According to r2SCAN, hexagonal Ti₉Nb (space group P6̄m2) (+3% uniaxial strain along [0001], other dimensions held) has a DOS near EF (about ±0.2 eV) of 1.107 states/eV per atom, an elastic strain energy of 7.991 meV/atom and a uniaxial stress σ (positive in tension) of 5.626 GPa.

According to MACE-MPA-0 (machine-learned potential), InAl3S6 (space group Cm) (remark: without LO-TO splitting) has a highest Γ-point phonon frequency of 450 1/cm.

According to optB88-vdW, hexagonal PtB (space group P6₃/mmc) has a DOS near EF (about ±0.2 eV) of 0.391 states/eV per atom and a Fermi velocity averaged over the Fermi surface of 5.965 10⁵ m/s.

According to PBEsol, ZrTiN2O (space group Cm) has an average electron effective mass of 1.16 mₑ.

At the r2SCAN level, CsAgO (space group I4/mmm) (on the lattice of RbAgO) shows an average electron effective mass of 0.38 mₑ.

According to MACE-MPA-0+D3(BJ) (machine-learned potential), tetragonal Sr₂HfSnO₆ (space group P4/m) has a G_VRH of 92.89 GPa, a VRH-averaged elastic modulus E of 231.4 GPa, a C11 of 248.7 GPa, a C12 of 92.76 GPa, a C13 of 91.84 GPa and a C33 of 322.6 GPa.

According to HSE06@PBE, BaCdSn2O6 (space group R3) has a calculated minimum direct energy gap of 2.816 eV.

At the PET-OMAD-S (machine-learned potential) level, HfWO4 (space group Pc) shows a lowest optical-branch frequency at the BZ center (negative for an imaginary mode) of 125.5 1/cm.

According to r2SCAN, a two-dimensional crystal of TlBr (+3.2% biaxial strain in its plane) has a valence band maximum below the vacuum level of 5.96 eV.

According to PBE, rhombohedral AuInSbCl (space group R3m) (at 1.5 GPa) has a cell volume per atom of 27.0 Å^3/atom.

At the GW (G0W0 from PBE) level, LN-type ZnTiO₃ shows a calculated minimum direct energy gap of 4.670 eV. Experimentally, ZnTiO3 (R-3) has a band gap of 3.1 eV.

At the PBEsol level, tetragonal Al₄N₂AsSb (space group P4̄2m) shows a calculated E_gap of 0.00 eV.

According to PBEsol, monoclinic PbGe₅ (space group P2₁) has an average of the 4 shortest interatomic distances from the Pb site of 2.818 angstrom.

According to PBE, tetragonal Sr₂HfTiO₆ (space group I4/m) has a cell volume per atom of 13.1 Å^3/atom.

At the rev-vdW-DF2 level, trigonal Ge₂SbGaTe₅ (space group P3m1) (at 1 GPa) shows a lattice parameter along the a axis of 4.169 angstrom, a unit-cell edge length c of 16.53 angstrom, a density ρ of 6.508 g cm⁻³, a mean nearest-neighbour (NN) spacing of 2.914 angstrom, a d_min(Ge–first shell) of 2.922 angstrom and a distance from germanium to the furthest atom in its first coordination sphere of 2.971 angstrom.

According to optB88-vdW, hexagonal SnSSe (space group P6₃mc) has a cell volume per atom of 24.0 Å^3/atom.

At the PBE0@PBE level, orthorhombic Ge₂SnSiO₈ (space group Immm) (-1.6% biaxial strain in the (010) plane) shows a calculated minimum direct energy gap of 4.924 eV.

At the PET-OMat-S (machine-learned potential) level, tetragonal Hf₂Zr₃CN₄ (space group I4mm) shows a cell volume per atom of 12.1 Å^3/atom.

According to PBE+D3(BJ), hexagonal TaAsCl (space group P6̄m2) has a density ρ of 8.331 g cm⁻³, a mean nearest-neighbour (NN) spacing of 2.620 angstrom, a lattice parameter along the a axis of 3.086 angstrom, a unit-cell edge length c of 14.08 angstrom and an average of the 3 shortest interatomic distances from the Cl site of 2.539 angstrom.

According to LDA, tetragonal Pb₂ZrTiO₆ (space group P4/mmm) (remark: without LO-TO splitting) has a highest Γ-point phonon frequency of 776 1/cm.

At the Stillinger-Weber (force field) level, wurtzite CdS (+2% biaxial strain in the (10-10) plane) shows a cell volume per atom of 25.6 Å^3/atom. When unstrained CdS (P63mc) is measured, the volume is 25.12 Å³/atom (diffraction).

According to LDA, orthorhombic Sc₂Ta₂GaAs (space group F222) has a calculated E_gap of 0.00 eV.

At the PBE level, tetragonal Ba₂HfZrO₆ (space group P4/mmm) (-2.4% biaxial strain in the (110) plane, other dimensions held) (remark: doubtful) shows a hole conductivity effective mass (directional harmonic mean) of 1.235 mₑ.

At the PBEsol level, cubic CrGa₄ (space group Im3̄m) shows a cell volume per atom of 17.4 Å^3/atom.

According to PBEsol, orthorhombic MnFe₂Pd₄Co₅ (space group Pmm2) has a DOS near EF (about ±0.4 eV) of 1.019 states/eV per atom, a spin polarization near the Fermi level of -34.91 % and a largest local spin magnetic moment μ_spin of 2.991 μ_B.

According to PBE+U, trigonal EuIr₂P₂ (space group P3₂21) has a net magnetization of 1.40 μB/atom.

According to PBEsol, zincblende BAs (at 4 GPa) has a cell volume per atom of 13.2 Å^3/atom. In the lab, BAs (F-43m) at ambient pressure shows a volume of 13.63 Å³/atom (diffraction).

According to PBEsol, ilmenite-type MnGeO₃ (+0.8% biaxial strain in the (0001) plane) has a strain perpendicular to the (0001) plane of -0.721 %.

According to SevenNet-0 (machine-learned potential), wurtzite InSb (-0.8% uniaxial strain along [1-100]) has a cell volume per atom of 36.5 Å^3/atom. Experimentally, unstrained InSb (F-43m) has a volume of 34.12 Å³/atom (diffraction).

According to LDA, tetragonal Pd₂NCl (space group P4̄m2) (on the lattice of Pt2NCl) has a B0 of 128 GPa.

According to GFN1-xTB (tight binding), Pb3CdSeTe3 (space group Pmmm) (-1.2% uniaxial strain along [010]) has a cell volume per atom of 28.3 Å^3/atom.

According to LDA, tetragonal KCdBi (space group P4/nmm) has an E_f of -0.36 eV per atom.